{"compound": "MnCr₃Pt₁₂", "space_group": "Im-3m, no. 229", "method": "DFT (r2SCAN)", "volume [Å³ per atom]": 15}
{"compound": "hexagonal ZrO", "system": "+0.5% biaxial strain parallel to (0001)", "experimental value": "unstrained ZrO (Fm-3m): volume 12.33 Å³/atom (diffraction)", "method": "DFT (PBEsol)", "volume [Å³ per atom]": 13}